DFT results

CoPt3Ni2Si6 in P4mm, Al substituting for Ni (site 1 of 2), 1 in 8 by HSE06 hybrid DFT → substitution energy 2.4 eV
Ru4FeGa5 in P4/mmm, (110) surface, 8.4 Å film by HSE06 hybrid DFT (remark: doubtful: it includes the strain energy of another functional's geometry) → γ_surf 1.6 J m⁻²
In2Ga3Sb5 in F222, Ge substituting for Sb (next to 4 In and 2 Sb), 1 in 15 by PET-MAD-S 1.6 (machine-learned potential) → substitution energy 0.4 eV
monoclinic Hg3ZnCd4Se4Te4 in Cm by HSE06 hybrid DFT (remark: doubtful: it includes the strain energy of another functional's geometry) → mixing enthalpy with respect to R3m CdZnSeTe and R3m CdHgSeTe -3.351 meV atom⁻¹
Cu3VS3Se in R3m, Sb substituting for S, 1 in 12 by HSE06 hybrid DFT (remark: doubtful: it includes the strain energy of another functional's geometry) → substitution energy 2.6 eV
tetragonal MnSr2Ge2O7 in P-42_1m, sulfur at the oxygen position (S_O) (site 2 of 3), site fraction 1/28 by r²SCAN+rVV10 → net μ_spin per cell 20 μB, max. atomic spin moment m_s 4.199 μB
MgNi2In4 in R-3m by DFT (PBEsol) → bulk modulus B 68 GPa
hexagonal CoScGe in P-62m by MACE-MPA-0 (machine-learned potential) → single-crystal elastic constant C44 87.13 GPa, Hill-averaged Poisson ratio 0.297, longitudinal wave velocity of the polycrystalline aggregate 5.714 km/s, polycrystalline shear wave velocity 3.072 km/s, Debye characteristic temperature from elastic data 410.8 K
CaWO4 in P2/c by HSE06 hybrid DFT → calculated direct band gap 5.297 eV
orthorhombic Mg2OS in Pmmn, arsenic at the sulfur position (As_S), site fraction 1/8 by DFT-LDA (remark: doubtful: it includes the strain energy of another functional's geometry) → substitution energy 3.4 eV
NbIr in P4/mmm, Mo substituting for Ir, 1 in 16 by r²SCAN+SOC (remark: doubtful: it includes the strain energy of another functional's geometry) → substitution energy 1.8 eV
V5O12 in P1, neutral V vacancy (site 4 of 5), 34-atom cell by r2SCAN meta-GGA (remark: doubtful: the cell, or its vacuum, may be too small for this result) → net μ_spin per cell 3 μB, max. atomic spin moment m_s 1.814 μB
orthorhombic Lu2SrO4 in Cmcm, neutral interstitial krypton atom (Kr_i), vs. pure elements, 28 atoms/cell by r²SCAN+SOC → defect formation energy 7.5 eV
BaBi2O6 in P-31m, (11-20) surface, 8.4 Å film by MACE-MPA-0 (machine-learned potential) → γ_surf 0.8 J m⁻²
triclinic MoLiS2 in P-1, selenium at the sulfur position (Se_S) (site 3 of 4), site fraction 1/24 by DFT (PBEsol) → substitution energy 0.6 eV
tetragonal Pt2Ta in I4/mmm by DFT (PBEsol) → volume 16 A^3/atom [experiment: Pt2Ta (Cmcm): volume 15.90 Å³/atom (diffraction)]